- In2O3 (indium oxide) (Pnma, no. 62): HSE06 (remark: doubtful: it includes the strain energy of another functional's geometry) E_form -1.38 eV atom⁻¹ [expt.: In2O3 (C-M2O3 type, Ia-3): formation enthalpy = -926 kJ/mol (298 K)]
- HgPtCl6 (C2/m), +3% uniaxial strain along [001], other dimensions held: HSE06+D3 calculated minimum direct band gap 2.568 eV, strain-induced change in total energy 2.312 meV/atom, uniaxial stress (tension positive) 1.034 GPa
- Sb4Se3 (Pnma, no. 62): r²SCAN+D3(BJ) ρ 5.223 g/cc, average nearest-neighbor distance 2.575 Å, a-axis lattice constant 9.665 Å, lattice parameter b 8.678 Å, c-axis length 10.98 Å, ⟨dNN⟩ (Sb site, 3-fold coordination) 2.734 Å
- sphalerite (zinc sulfide), -3% (111) biaxial strain, out-of-plane dimension fixed: r2SCAN strain-induced change in total energy 23.02 meV/atom, ⟨σ∥⟩ (tension positive) -6.543 GPa
- HfTa5N6 (P-6m2): HISS electronic density of states near the Fermi level (within about 0.4 eV) 0.127 states/eV per atom
- LaNiRuSi2 (I-4m2, no. 119): r2SCAN softest optical mode frequency at q = 0 (negative if unstable) 133.6 cm-1, phonon-induced electrical resistivity parallel to the basal plane at 300 K 26.91 μΩ·cm, phonon contribution to the c-axis resistivity at 300 K 13.20 μΩ·cm, λe-ph 0.289, electron mean free path at 300 K 8.325 nm
- AgGaTe2 (silver gallium telluride) (R-3m, no. 166): r²SCAN+D4 electronic density of states near the Fermi level (within about 0.2 eV) 0.491 states/eV per atom, ⟨vF⟩ 6.478 10⁵ m/s
- KLi2SbSe4 (I-42m, no. 121): r²SCAN+D3(BJ) mean clamped-ion dielectric constant 4.994, long-wavelength refractive index n∞ averaged over polarisation directions 2.235
- Ti2GeC (R-3m, no. 166): vdW-DF3-opt1 electronic density of states near the Fermi level (within about 0.2 eV) 0.532 states/eV per atom, ⟨vF⟩ 3.762 10⁵ m/s
- Nb5Mo (Cmmm), -2.4% uniaxial strain along [010]: r²SCAN+SOC cell volume per atom 17.5 A^3/atom
- MgV2S2O4 (C2/m, no. 12): PBEsol cell volume per atom 15.7 A^3/atom
- C15 TaV2, biaxial ε∥ = +0.8%, (111) plane: r2SCAN a-axis lattice constant 7.110 Å, ρ 10.46 g/cc, average nearest-neighbor distance 2.638 Å, shortest Ta–neighbor distance in the first coordination shell 2.920 Å, maximum first-shell Ta–neighbour separation r_max 3.091 Å, εzz (z normal to the (111) plane) -1.228 % [expt.: unstrained TaV2 (Fd-3m): a = 7.16 Å (diffraction)]
- HIrS2 (R3m, no. 160): MACE-MPA-0 (machine-learned potential) (remark: doubtful: it relaxed to a cell whose proportions differ from the given one's by over 8%) single-crystal elastic constant C44 2.89 GPa, Poisson's ratio (Voigt–Reuss–Hill average) 0.315
- AgAuN4Te2 (P-1, no. 2): r²SCAN+D3(BJ) cell volume per atom 26.2 A^3/atom
- In5NP3As (Imm2, no. 44): GFN1-xTB (tight binding) (remark: without LO-TO splitting) maximum zone-center phonon frequency (no LO-TO splitting) 386 cm-1
- CaZrGeO5 (C2/c, no. 15), +1.6% (001) biaxial strain, out-of-plane dimension fixed: r2SCAN (remark: without LO-TO splitting) maximum zone-center phonon frequency (no LO-TO splitting) 841 cm-1
- ZnInGaSe2STe (P1, no. 1): WC cell volume per atom 26.4 A^3/atom
- MoSiGe (P3_212, no. 153), P = 3 GPa: HSE06 (remark: without LO-TO splitting) maximum zone-center phonon frequency (no LO-TO splitting) 377 cm-1
- AuTlBr4 (C2/m, no. 12), biaxial ε∥ = -2.25%, (010) plane: rVV10 (remark: without LO-TO splitting) maximum zone-center phonon frequency (no LO-TO splitting) 223 cm-1
- 10H-silicon carbide (P3m1, no. 156), biaxial ε∥ = -0.5%, (10-10) plane: PBEsol static k value 10.6 [expt.: unstrained SiC (hexagonal, P63mc): static permittivity = 10 (300 K)]
- CuInSiS4 (I-4, no. 82): r2SCAN (remark: doubtful: two programs disagree under PBEsol) direction-averaged hole mass mh (harmonic mean) 1.253 mₑ
- CsBrF2 (R-3m, no. 166): PBEsol cell volume per atom 23.1 A^3/atom
- Sc2ZnGeN4 (I-4), +1.6% biaxial strain in the (110) plane: r2SCAN (remark: without LO-TO splitting) maximum zone-center phonon frequency (no LO-TO splitting) 685 cm-1
- SrScAs (P4/nmm): HSE06 E_form -1.00 eV atom⁻¹
- HfTiAuCu (P4mm, no. 99): PET-OMat-S (machine-learned potential) (remark: without LO-TO splitting) maximum zone-center phonon frequency (no LO-TO splitting) 258 cm-1
- Ta2ZrN3 (Ima2, no. 46), in the unit cell of Ta2NbN3: HSE06 calculated Eg 0.00 eV
- Ba2Ni3Ga (Pmm2, no. 25): HISS electronic density of states near the Fermi level (within about 0.2 eV) 0.416 states/eV per atom
- ordered Mg0.4Zn0.6S0.6Te0.4 (R3m, no. 160), uniaxially strained by -1% along [1-100]: CAM-B3LYP (remark: doubtful: the k-mesh, or the interpolation on it, may be too coarse) calculated Eg 4.90 eV
- Ru3PtNi2 (P3m1): PET-OMat-S (machine-learned potential) bulk modulus B 245 GPa
- B3PSb2 (P3m1, no. 156): PBEsol+SOC calculated minimum direct band gap 0.879 eV
- CdHg2ZnS4 (I-42m): mBEEF E_form -0.48 eV atom⁻¹
- TaCr (Pm-3m, no. 221): PET-OMAD-S (machine-learned potential) cell volume per atom 14.3 A^3/atom